Ba3ZrTi2O9 in P4/mmm, on the lattice of Pb3ZrTi2O9 by DFT-PBEsol → theoretical VBM–CBM gap 1.86 eV
InAlAsBi in P3m1 by PET-MAD-S 1.6 (machine-learned potential) (remark: without LO-TO splitting) → highest-frequency Γ mode without LO–TO splitting 342 cm^-1
Ta4NiAs in P4/mcc by DFT-PBE → a-axis lattice constant 6.242 Å, lattice parameter c 5.050 Å
MgBe2P2 in P-3m1, -2.4% uniaxial strain along [11-20] by DFT-PBE → softest optical mode frequency at q = 0 (negative if unstable) 159.5 cm^-1, average high-frequency dielectric constant 9.641, orientationally averaged refractive index in the long-wavelength limit 3.105
La2Mn3Ir3Ge4 in P2/m, -1.5% biaxial strain in the (001) plane by MACE-MPA-0 (machine-learned potential) → cell volume per atom 17.4 A^3/atom
high tridymite (SiO2), -3% biaxial strain in the (11-20) plane by non-SCC DFTB (tight binding) → cell volume per atom 15.8 A^3/atom; vs expt.: unstrained SiO2 (P63/mmc): volume = 15.23 Å³/atom (diffraction)
CsCl-type TlI in Pm-3m by DFT-r2SCAN → cell volume per atom 38.2 A^3/atom; vs expt.: volume = 36.99 Å³/atom (diffraction)
Sn2NbSe3Te3 in P3m1 by optB88-vdW → electronic density of states near the Fermi level (within about 0.2 eV) 0.655 states/eV per atom